At the r2SCAN level, BaPd2Bi2 (P4/mmm) (remark: without LO-TO splitting) shows an ω_max(Γ) of 161 cm⁻¹.
According to PBEsol, GeO4Si (P2) (fixed SnSiO4 cell) (remark: without LO-TO splitting) has an ω_max(Γ) of 1072 cm⁻¹.
According to PET-OMAD-S+D3(BJ) (machine-learned potential), S (P3_221) (+1.5% biaxial strain in (0001), no Poisson relaxation) (remark: without LO-TO splitting) has an ω_max(Γ) of 490 cm⁻¹. In the lab, unstrained S (orthorhombic S8, Fddd) shows a highest zone-centre phonon of 470 cm⁻¹ (powder, Raman).
According to r2SCAN, GeO4Ti (Cmmm) (remark: without LO-TO splitting) has an ω_max(Γ) of 826 cm⁻¹.